Formula	Symmetry	System	Method	Remark	Result	experiment
trigonal SrNb2O6	P-31m, no. 162	(0001) in-plane biaxial strain of -0.8%	DFT-HSE06	-	calculated E_g^dir 5.443 eV; energy difference ΔE with respect to the unstrained lattice 2.038 meV per atom; mean in-plane stress (negative in compression) -2.651 GPa	unstrained SrNb2O6 (P21/c): band gap = 4.18 eV (powder, UV-vis diffuse reflectance absorption edge)
MnPt3O6	Cmmm	-	PBEsol+U	not the ground state	net spin moment 0.50 μB per atom	-
monoclinic ordered TaSe0.75S1.25	Cm, no. 8	Cm-type order, 58% pairs of dissimilar atoms	DFT (LDA)	-	mean density of states in a window of roughly ±0.4 eV centred on E_F 0.470 states/eV per atom	-
NbMo2S4	C2/m	-	DFT-r2SCAN	-	volumetric mass density 5.849 g/cm^3; average nearest-neighbour interatomic distance 2.432 Å; lattice parameter a 13.39 Å; cell length b 3.166 Å; lattice constant c 6.021 Å; β angle of the conventional unit cell 113.3 deg	-
tetragonal V2B	I4/mcm, no. 140	under 20 GPa	DFT-r2SCAN	-	mean atomic volume 9.7 Å³/atom	-
stibnite Sb2S3	Pnma	+1.5% uniaxial strain along [001], other dimensions held	sX-LDA	-	calculated E_g^dir 1.634 eV	unstrained Sb2S3 (Pnma): smallest direct gap = 1.72 eV (single crystal, direct, optical absorption)
monoclinic MnSnSe4	P2/m, no. 10	++−− spin pattern	r²SCAN+rVV10	-	mean density of states in a window of roughly ±0.4 eV centred on E_F 0.226 states/eV per atom; largest on-site spin moment 3.289 μ_B	-
triclinic C6H22Cl4N2Sn	P-1, no. 2	-	r²SCAN+D3(BJ)	-	E_f -0.41 eV per atom	-
orthorhombic La2NiS4	Fmmm, no. 69	-	DFT-HSE06	-	net spin moment 0.00 μB per atom	-
Ta2HfVC3	Cm	-	DFT-r2SCAN	doubtful: two programs disagree under PBEsol	extinction coefficient k at 589 nm 2.955; extinction coefficient k at 193 nm 2.150	-
cubic BeCu3S4	P-43m, no. 215	-	AM05	-	mean density of states in a window of roughly ±0.2 eV centred on E_F 0.550 states/eV per atom	-
La2CoSn	Pnma	-	DFT-r2SCAN	-	mean density of states in a window of roughly ±0.4 eV centred on E_F 0.760 states/eV per atom; electron spin polarization in an energy window around E_F -16.08 %; largest on-site spin moment 1.275 μ_B	-